First-principles data

- Fe2PtPdNi2 in P4/mmm: r2SCAN net moment 1.37 μB/atom
- CuAgPt2Sc4 in R-3m, No. 166, neutral Sc vacancy defect (next to 3 Ag, 1 Cu, 4 Pt and 6 Sc), cell size N_atoms = 32: PBEsol density of states within about 0.4 eV of the Fermi level 0.713 states/eV per atom
- PdRuSc2 in P4/mmm, No. 123, Nb atom occupying a Sc lattice site, 1 out of 16: r2SCAN+SOC density of states within about 0.4 eV of the Fermi level 0.403 states/eV per atom
- CaGeO3 in C2/c: r2SCAN volume 13.4 Å³/atom; vs measured: CaGeO3 (Pnma): volume = 10.32 Å³/atom (diffraction)
- AlCsTe2 in C2/c, No. 15, (0 0 1) surface, thickness t = 11.9 Å: sX-LDA calculated band gap 2.57 eV
- In2F3 in C2/m, (010) surface, 8.6 Å film: r2SCAN mean distance to the nearest neighbour 2.176 Å, distance between the film's outermost nuclei 7.158 Å, shortest distance between two atoms 2.086 Å
- Zn4Mg5 in I4/mmm, No. 139, Cd atom occupying a Zn lattice site, 1 out of 12: r2SCAN lattice constant a 8.791 Å, lattice constant c 4.250 Å, mean distance from the doped site to its 12 nearest neighbours 2.971 Å, change in volume per atom 1.691 %
- Ni4RhTa in F-43m, No. 216: optB88-vdW energy of formation -0.30 eV/atom